Calculated properties

Compound  Symmetry  Case  Method  Remark  Calculated E_g [eV]  expt.
tantalum pentoxide (Ta2O5)  Pmm2  -  WC  -  1.99  Ta2O5 (phase not stated): band gap = 3.9 eV
W4Mo  Fmmm  -1.5% biaxial strain in the (100) plane  LDA (VWN)  -  0.00  -
cadmium orthosilicate (Cd2SiO4)  I4/mmm  -  HSE06@PBE  -  1.94  -
ilmenite-type LiNbO3  R-3  -  GGA-PBEsol  doubtful  3.95  LiNbO3 (R3c): optical gap = 3.7 eV (single crystal)
NaZnCO3F  P-6m2  -  LDA  -  2.16  -
Cu2CdSnO4  P-3m1  +0.75% biaxial strain in the (0001) plane  LDA  -  0.00  -
Ti3C2Sn MAX phase  P63/mmc  -  GGA-PBEsol  -  0.00  -
PI3  P63  -  LDA  -  1.88  -
CaCoSi2O6  C2/c  spins ferromagnetic  r²SCAN  doubtful: the gap is so narrow that the bands may be crossed or inverted  0.14  -
CaCuSe2  P4/mmm  -  MS2  -  0.00  -
trigonal selenium  -  -2% uniaxial strain along [0001]  HSE06@PBE  -  1.21  unstrained Se (grey (trigonal), P3121): band gap = 1.8 eV
Pb2ZrSnO6  I4/m  -  LDA (VWN)  -  2.28  -
MgZnSe2  R3m  -  HSE06+D3(BJ)-ATM+SOC  -  2.63  -
galena (PbS)  Fm-3m  -  PBE+SOC  doubtful: the gap is so narrow that the bands may be crossed or inverted  0.13  band gap = 0.4 eV (298 K)
WMoS3Se  P3m1  -  GFN1-xTB (tight binding)  doubtful: it relaxed to a cell whose proportions differ from the given one's by over 8%  0.71  -
NaLaHf2O6  P4/mmm  at 6 GPa  GGA-PBE  -  3.62  -
InSc3Al2N6  P3m1  on the lattice of InGa3Al2N6  GGA-PBEsol  -  1.64  -
W2MoO9  Cmmm  -0.75% biaxial strain in the (001) plane  HSE06@PBE  -  1.86  -
Sn2GeSi  P-4m2  at 6 GPa  HSE  -  0.70  -
Ru3Pt  Imm2  +0.75% biaxial strain in the (001) plane  RPBE  -  0.00  -
alpha-SnO  P4/nmm  -  GGA-PBEsol  doubtful: the gap is so narrow that the bands may be crossed or inverted  0.09  band gap = 0.7 eV
reidite (ZrSiO4)  I41/a  -0.5% biaxial strain in the (001) plane  HSE06@PBE  -  6.34  unstrained ZrSiO4 (phase not stated): band gap = 6.5 eV (approximate)
sinoite (disilicon dinitride oxide)  -  -  GLLB-SC  -  7.88  -
SiGe  Pmma  -  GGA-PBEsol  -  0.30  Si0.5Ge0.5 (alloy, amorphous): optical gap = 1.43 eV (film, hydrogenated a-Si,Ge:H, about 50 at.% Ge, magnetron sputtered, Tauc plot)
zinc-blende CdS  F-43m  +2% biaxial strain in the (001) plane  PBE0  -  2.36  unstrained CdS (sphalerite, F-43m): band gap = 2.4 eV
MgCdZnO3  P3m1  -  GW (G₀W₀@PBE)  -  2.41  -
TiW2MoS8  P3m1  +3% uniaxial strain along [11-20], other dimensions held  revTPSS  -  0.00  -
carobbiite (potassium fluoride)  -  -  B3LYP  -  8.48  band gap = 10.9 eV
LiZnC12  P6/mmm  +1.6% biaxial strain in the (11-20) plane, other dimensions held  r²SCAN  -  0.00  -
KBaZrNbO6  F-43m  -  HSE  -  3.68  -
La3YN  Pm-3m  -  r²SCAN  -  0.00  -
rock-salt SnTe  Fm-3m  at 0.5 GPa  PBE0  doubtful: the run may have ended in a false, metastable or unconverged electronic or spin state  0.56  SnTe (NaCl type, Fm-3m) at ambient pressure: band gap = 0.18 eV (at L)